Computed values

At the HSE06 level, half-Heusler PdZrGe shows a theoretical lowest direct band-gap energy E$_{dir}$ of 1.738 eV.
According to PBEsol+U, AlBiO$_{3}$ in R$\bar{3}$c has a theoretical lowest direct band-gap energy E$_{dir}$ of 2.662 eV.
According to rVV10, BeS in P$\bar{3}$m1 (-1% equibiaxial strain in (0001)) has a theoretical lowest direct band-gap energy E$_{dir}$ of 4.760 eV.
At the r2SCANh level, BN in P$\bar{6}$m2 (under uniaxial strain of -4.5% in the [1$\bar{1}$00] direction) shows a theoretical VBM–CBM gap of 5.59 eV. Experiment gives unstrained BN (P-6m2) an optical gap of 6.04 eV (deep-UV cryogenic micro-photoluminescence of the exciton).
According to r2SCAN, Cu$_{2}$BeCl$_{4}$ in I$\bar{4}$2m (at 16 GPa) has a static dielectric constant κ of 5.3.
According to PBEsol, NbTaHfC$_{2}$ in Imm2 (-1% equibiaxial strain in (001)) has a lowest optical-branch frequency at the BZ center (negative for an imaginary mode) of 128.6 cm-1.
At the HSE12s level, In$_{3}$CuSb$_{2}$S$_{2}$ in P$\bar{4}$m2 shows a lowest optical-branch frequency at the BZ center (negative for an imaginary mode) of 36.86 cm-1.
According to BEEF-vdW, InZn$_{2}$AgO$_{4}$ in I$\bar{4}$2m (under uniaxial strain of -3% in the [110] direction) has a theoretical VBM–CBM gap of 0.00 eV.
At the r2SCAN+D4 level, Lu$_{2}$O$_{2}$Te in P$\bar{3}$m1 (under biaxial strain of +1% in the (10$\bar{1}$0) plane, other dimensions fixed) shows an E(ε) − E(0) of 2.982 meV atom⁻¹ and a mean in-plane stress σ$_{∥}$ (positive = tensile) of 2.639 GPa.
According to vdW-DF-cx, SrMgHgN2 in I4mm has a ΔE$_{f}$ of -0.57 eV atom⁻¹.
According to r2SCAN, In$_{5}$CuBa in P4/mmm has a DOS within ~0.2 eV of E$_{F}$ of 0.484 states/eV per atom.
According to r2SCAN, Ag$_{2}$Ni$_{3}$Co in P2/m (cell parameters taken from CoNi$_{3}$Cu$_{2}$) has a DOS within ~0.2 eV of E$_{F}$ of 0.693 states/eV per atom, a spin polarization near the Fermi level of -59.83 % and a largest atomic spin magnetic moment of 1.973 μ_B.
At the PBEsol level, TlZnRhI6 in P312 shows a conduction-band effective mass of 0.64 m₀.
According to WC, Sc$_{2}$S$_{2}$Se in Immm (remark: doubtful) has a conduction-band effective mass of 0.42 m₀.
According to PBEsol, Sn$_{3}$Mo$_{2}$Ge in Fmm2 has a DOS within ~0.2 eV of E$_{F}$ of 0.445 states/eV per atom, a polycrystalline shear modulus in the Voigt-Reuss-Hill approximation of 85.21 GPa, a polycrystalline Young's modulus (Hill) of 211.5 GPa, a ν$_{VRH}$ of 0.241, a longitudinal sound velocity v$_{l}$ (polycrystalline) of 5.305 km/s and a v$_{t}$ (polycrystal) of 3.098 km/s.
According to PBEsol, HfS2 in Pbcn has a theoretical VBM–CBM gap of 0.66 eV. Experimentally, HfS2 (1T layered, P-3m1) has a band gap of 2.0 eV.
At the PBEsol level, Hg$_{3}$ZnS$_{4}$ in Amm2 shows a mean atomic volume of 24.9 Å3/atom.
According to PET-MAD-S 1.6 (machine-learned potential), Ti$_{2}$BC in Amm2 has a mean atomic volume of 9.8 Å3/atom.
At the vdW-DF-C09 level, TiW2O8 in P-3m1 (on the lattice of HfW2O8) shows a theoretical lowest direct band-gap energy E$_{dir}$ of 2.482 eV.
According to r2SCAN, GaB4As3PSb in P1 (-0.8% uniaxial strain along [100]) has a theoretical VBM–CBM gap of 1.11 eV.
At the MN15-L level, Ti$_{3}$HfC$_{2}$N$_{2}$ in P4/mmm shows a DOS within ~0.2 eV of E$_{F}$ of 0.271 states/eV per atom.
According to HISS, Na$_{4}$Fr$_{4}$Te$_{3}$Se in I4mm (+3% strain along [110], no Poisson relaxation) has a lowest optical-branch frequency at the BZ center (negative for an imaginary mode) of 25.26 cm-1.
According to DD-RSH-CAM, In$_{3}$ScO$_{6}$ in R3 (cell parameters taken from YIn$_{3}$O$_{6}$) has a theoretical VBM–CBM gap of 4.33 eV.
According to PBEsol, V$_{3}$NbCN$_{3}$ in P3m1 (remark: doubtful: the average over energy may be far from the value at the Fermi level itself, and can even change the other way) has a DOS within ~0.2 eV of E$_{F}$ of 0.430 states/eV per atom.